First-principles data

MgTe (Fm-3m), neutral Mg vacancy, 54-atom cell, Te-rich
functional: PET-MAD-S 1.6 (machine-learned potential)
E$_{form}$: 0.57 eV

Au$_5$Ag (100) surface (C2/m, monoclinic), 21.5 Å thin film
functional: EAM (force field)
surface formation energy: 1.00 J/m2

CdHgCl4 (C2/m)
functional: PBE+D3(BJ)
mean atomic volume: 25.5 Å³ per atom

CuNi$_3$, (111) slab, ~8 Å thick, outermost Cu replaced by Pt
functional: AM05
DOS near E$_F$ (about ±0.2 eV): 1.625 states/eV per atom
DOS spin polarization near E$_F$: -72.46 %
highest spin moment of any atom: 0.624 μ_B

As2SeS2 (Cm)
functional: PBE+D3(BJ)
mass per unit volume: 4.562 g cm⁻³
⟨d$_{NN}$⟩: 2.428 Å
a: 12.95 Å
b: 3.628 Å
unit cell dimension c: 9.118 Å
β (conventional cell): 95.33 degrees

ordered W$_{0.5}$Mo$_{0.5}$SSe (Cm, monoclinic), nanosheet, thickness of 2 layers
functional: PBE+D3(BJ)
cleavage energy E$_{cl}$: 0.57 J/m2

FeCoPtNi (110) surface (Pmm2, orthorhombic), 4.2 Å thin film
functional: PET-OMat-S (machine-learned potential)
surface formation energy: 1.77 J/m2

Ta$_2$PdS$_6$ (C2/m, monoclinic), neutral Pd-on-Ta antisite defect (Pd$_{\mathrm{Ta}}$), 27-atom simulation cell, with respect to the elemental phases
functional: PET-OMAD-S (machine-learned potential)
remark: doubtful: it includes the strain energy of another functional's geometry
E$_{form}$: 4.19 eV

Co$_2$Cu$_2$Al (001) surface (I4/mmm, tetragonal), 21.9 Å thin film
functional: GGA-PBEsol
remark: doubtful: it includes the strain energy of another functional's geometry
surface formation energy: 2.15 J/m2

ordered In$_{0.75}$Ga$_{0.25}$Se$_{0.75}$S$_{0.25}$ (Pm, monoclinic), nanosheet, 1-layer-thick film
functional: HSE06@PBE
electron affinity (EA): 4.11 eV

FeAs$_4$ (C2/c, monoclinic)
functional: PET-OMat-S (machine-learned potential)
lowest optical phonon frequency at Γ (imaginary shown as negative): 65.35 1/cm

CrB-type vanadium monoboride (001) surface, 8.9 Å thin film
functional: MACE-MPA-0 (machine-learned potential)
surface formation energy: 3.86 J/m2

ordered Ta$_{0.5}$Nb$_{0.5}$P (010) surface (Pc, monoclinic), 4.7 Å thin film
functional: GGA-PBEsol
surface formation energy: 2.32 J/m2

AgInSe2 (P4/nmm)
functional: r2SCAN meta-GGA
mean atomic volume: 22.7 Å³ per atom
experimental value: AgInSe2 (I-42d): volume 27.27 Å³/atom (diffraction)

ordered Sn$_{0.5}$Ge$_{0.25}$Si$_{0.25}$O$_2$ (I$\bar{4}$, tetragonal), neutral Ge-on-Sn antisite defect (Ge$_{\mathrm{Sn}}$) (4-fold site), 24-atom simulation cell
functional: HSE06@PBE
calculated width of the largest electronic gap close to E$_F$: 2.977 eV
calculated ε(lowest unoccupied) − ε(highest occupied): 2.977 eV

BiSb$_3$ (11$\bar{2}$0) surface (R3m, rhombohedral), 4.4 Å thin film
functional: GGA-PBE
remark: doubtful: it includes the strain energy of another functional's geometry
surface formation energy: 0.25 J/m2